Compound, Symmetry, Case, Theory, Remark, Result, lab value
AgIn₉Ni₅, P31m, -, MACE-MPA-0 (machine-learned potential), -, G_H 37.40 GPa; Young's modulus E in the Hill approximation 97.60 GPa; second-order elastic constant C11 125.6 GPa; second-order elastic constant C12 62.90 GPa; second-order elastic constant C13 51.78 GPa; second-order elastic constant C33 169.1 GPa, -
SrZn2Te3, P-3m1, -, WC, -, N(E) within ~0.2 eV of E_F 0.255 states/eV per atom, -
CuAgBiF8, Cm, -, r2SCAN, -, lattice parameter a 9.272 Å; cell length b 7.123 Å; cell parameter along the c axis 4.915 Å; ρ 5.513 g/cm3; nearest-neighbor distance averaged over all atoms 1.957 Å; angle β between the conventional lattice vectors a and c 98.88 degrees, -
CaIn₂O₆Sn, R3̄, -, SevenNet-0 (machine-learned potential), -, frequency of the lowest Γ-point optical mode (negative values denote imaginary frequencies) 109.7 1/cm, -
As₇Ga₅In₃Sb, Pm, -, PET-OMat-S (machine-learned potential), -, frequency of the lowest Γ-point optical mode (negative values denote imaginary frequencies) 25.88 1/cm, -
Pb₇Si, P4̄m2, -, SevenNet-0 (machine-learned potential), doubtful: it relaxed to a cell whose proportions differ from the given one's by over 8%; without LO-TO splitting, highest Γ-point phonon frequency 218 1/cm, -
CsCuF₆, R3̄, -, r2SCAN, -, E_form -1.65 eV per atom, -
Ga2Te5, Cmc21, "+1.6% uniaxial strain along [100], other dimensions held", evGW@r²SCAN, -, calculated band-gap energy 1.47 eV, "Ga2Te5 (I4/m): smallest direct gap 1.36 eV (film, optical absorption corrected for scattering)"
Bi₃O₉RuSc₂, P3̄m1, -, PBEsol, -, magnetic moment per atom 0.08 μB per atom, -
AgAu₃Bi₄O₈, R3̄m, -, Hartree-Fock+SOC, -, calculated E_g^dir 7.538 eV, -
Ni2GaS3, Cm, Cm order, PET-OMat-S (machine-learned potential), -, atomic volume 16.7 Å³ per atom, -
AsAu₂GaSe₄, I4̄, -, PBEsol+D3, -, E_form 0.04 eV per atom, -